First-principles data

PBE+U gives Cu2MnSiO4 in Pc a net magnetization of 0.62 μ_B/atom.

rev-vdW-DF2 predicts that h-BN (uniaxial [1-100] strain of +2%) has a mean atomic volume of 9.1 A^3/atom. Experiment gives unstrained BN (P63/mmc) a volume of 9.04 Å³/atom (diffraction).

r²SCAN+rVV10 gives wurtzite AlAs (remark: without LO-TO splitting) a highest-frequency Γ mode without LO–TO splitting of 370 cm-1. Experimentally, AlAs (zinc blende, F-43m) has a highest zone-centre phonon of 363 cm⁻¹ (Raman).

optB88-vdW gives Li5TaO5 in No. 12 (uniaxial [100] strain of +0.8%) (remark: doubtful) an electron effective mass m* of 1.00 m₀.

GGA-PBEsol gives Hf3N4 in No. 220 a formation energy per atom of -1.46 eV/atom.

GGA-PBE gives a two-dimensional (2D) nanosheet of ordered Sn0.5Ge0.5Se (uniaxial strain εxx = +2%, x ∥ shortest lattice vector) an in-plane lateral strain of -1.741 %.

r²SCAN gives SrZnSn2O6 in No. 123 an electron effective mass m* of 0.32 m₀.

r²SCAN gives ordered Sn2.5Si1.5C in No. 8 a formation energy per atom of 0.50 eV/atom.

GGA-PBE predicts that Zn2InAl3O8 in No. 8 (uniaxial [100] strain of +2%) (remark: doubtful) has a reciprocal of the direction-averaged inverse hole effective mass of 1.960 m₀.

GGA-PBEsol predicts that TiAl in P-6m2 has a minimum optical phonon frequency ω_min at the Γ point (imaginary modes negative) of 182.7 cm-1.

GW (G0W0 from PBE) predicts that InGaSeS in P3m1 has a computed energy gap of 1.35 eV.

GGA-PBE predicts that ZrN in P63/mmc has a density ρ of 6.968 g cm⁻³, a mean nearest-neighbour distance of 2.327 Å, a cell parameter a of 3.194 Å, a c lattice constant of 5.678 Å and an average of the 6 shortest interatomic distances from the Zr site of 2.327 Å. Experimentally, ZrN (fcc, Fm-3m) has a density of 7.32 g/cm³.

GGA-PBE gives GaSn in No. 44 a largest Ga–ligand distance in the first coordination shell of 3.275 Å.

GGA-PBEsol gives SiP2O7 in No. 176 (biaxial ε∥ = -1.5%, (0001) plane) a cell parameter a of 4.668 Å, a c lattice constant of 12.11 Å, a density ρ of 2.937 g cm⁻³, a mean nearest-neighbour distance of 1.549 Å, a minimum first-shell coordination distance d_min of O of 1.519 Å and a largest O–ligand distance in the first coordination shell of 1.569 Å. Experiment gives unstrained SiP2O7 (AIII, monoclinic, P21/c) a density of 3.046 g/cm³ (single crystal, X-ray density, X-ray diffraction).

r²SCAN+rVV10 gives AsI3 in No. 148 (remark: doubtful: it includes the strain energy of another functional's geometry) a formation energy per atom of -0.49 eV/atom. Experiment gives AsI3 (R-3) a formation enthalpy of -58.2 kJ/mol, or -0.1508 eV/atom (298.15 K, evaluated thermochemical table).

GGA-PBE predicts that a sheet of MoWS4 (+3% uniaxial strain in its plane, at right angles to a shortest lattice vector) has an in-plane lateral strain of -0.629 %.

GGA-PBEsol gives MnFe4Co3 in No. 6 (uniaxial [001] strain of -0.5%) a cell parameter a of 4.863 Å, a lattice constant b of 3.978 Å, a c lattice constant of 4.848 Å, a density ρ of 8.544 g cm⁻³, a mean nearest-neighbour distance of 2.420 Å and a minimum first-shell coordination distance d_min of Mn of 2.417 Å.

r²SCAN gives Cu2HN in No. 160 a mean atomic volume of 9.6 A^3/atom.

GLLB-SC gives MgCdZnO3 in No. 156 (uniaxial [1-100] strain of -1.5%) a reciprocal of the direction-averaged inverse hole effective mass of 1.251 m₀.

SevenNet-0 (machine-learned potential) predicts that Nd2PdO4 in No. 139 (remark: without LO-TO splitting) has a highest-frequency Γ mode without LO–TO splitting of 707 cm-1.

GGA-PBEsol gives Ba2CaZr3O9 in No. 164 (remark: doubtful) a reciprocal of the direction-averaged inverse hole effective mass of 1.236 m₀.

LDA gives ScIn2P2As in P-6m2 (at 4.5 GPa) a computed energy gap of 0.00 eV.

LDA gives TaMoS4 in No. 187 (biaxial ε∥ = -0.75%, (0001) plane) a DOS near EF (about ±0.2 eV) of 0.387 states/eV per atom, a strain energy of 1.848 meV atom⁻¹ and an average in-plane stress (tensile positive) of -2.262 GPa.

MACE-MPA-0 (machine-learned potential) predicts that HfGeO4 in Pmmm (at 5 GPa) has a mean atomic volume of 11.1 A^3/atom. As measured, HfGeO4 (I41/a) at ambient pressure has a volume of 10.34 Å³/atom (diffraction).